| formula | space group | method | result | measured |
|---|---|---|---|---|
| MgMnFeTaO6 | R3 | r2SCAN+U | theoretical Eg (direct) 1.75 eV | - |
| PdSeO4 | #15 | HSE06 | theoretical Eg (direct) 3.48 eV; theoretical SOC-corrected band gap 3.37 eV; volumetric mass density 4.25 g/cm³; energy above the convex hull of competing phases 7 meV/atom | - |
| BiZrO4 | #13 | r2SCAN | theoretical Eg (direct) 0.43 eV | - |
| rock-salt CaTe | Fm-3m | HSE06 | theoretical Eg (direct) 3.51 eV; theoretical SOC-corrected band gap 1.98 eV | optical gap = 4.1 eV |